| Crystal | Space group | Case | Method | Remark | Result | experimental value |
|---|---|---|---|---|---|---|
| eta-AuSn4 | Ccce | started as Aea2 | TM | - | volume 24.5 Å³ per atom | AuSn4 (Aea2): volume = 24.84 Å³/atom (diffraction) |
| Sb2Se3 | R-3m | at 2 GPa | LAK | doubtful | density of states within about 0.2 eV of the Fermi level 0.417 states/eV per atom | - |
| N | C2221 | at 1 GPa | MS1 | - | onset of strong absorption (10 per μm) 8.643 eV; reflectance at 589 nm 3.182 %; refractive index at 589 nm 1.434; extinction coefficient at 589 nm 0.000; refractive index at 193 nm 1.578; extinction coefficient at 193 nm 0.000 | N2 (solid) at ambient pressure: refractive index = 1.22 (4 K) |
| rock-salt SSn | Fm-3m, cubic | under 3 GPa | r2SCAN meta-GGA | - | lattice constant a 5.721 Å; density 5.347 g/cm³; mean distance to the nearest neighbour 2.861 Å; shortest distance from S to its first shell of neighbours 2.861 Å; longest distance from S to its first shell of neighbours 2.861 Å; change in volume -4.552 % | SSn (NaCl type, Fm-3m) at ambient pressure: a = 5.8 Å (298 K); SSn (orthorhombic, Pnma) at ambient pressure: density = 5.08 g/cm³ |
| AlBiSSi | P3m1, trigonal | - | r2SCAN+D3(BJ) | - | mean electron mass 0.21 electron masses | - |
| KLaHfTiO6 | F-43m | - | DFT (PBEsol) | - | energy of formation -3.15 eV per atom | - |
| AsBiBr2Ca8Te4 | C222, orthorhombic | - | HSE06 hybrid DFT | - | volume 31.3 Å³ per atom | - |
| AsCoNi | F-43m, cubic | - | HSE06 hybrid DFT | doubtful: it includes the strain energy of another functional's geometry | energy of formation -0.03 eV per atom | - |
| ZnGeF6 | P-31c | - | HSEsol | - | calculated band gap 6.91 eV | - |
| CoFe4Pt3 | C2/m, monoclinic | - | HSE06 hybrid DFT | doubtful: it includes the strain energy of another functional's geometry | energy of formation -0.38 eV per atom | - |
| Hg3Mg2S6Zn | P3m1, trigonal | under 2 GPa | DFT (PBEsol) | - | mean electron mass 0.10 electron masses | - |
| CrF6Sr2 | Cmce, orthorhombic | - | HSE06 hybrid DFT | - | calculated band gap 4.43 eV | - |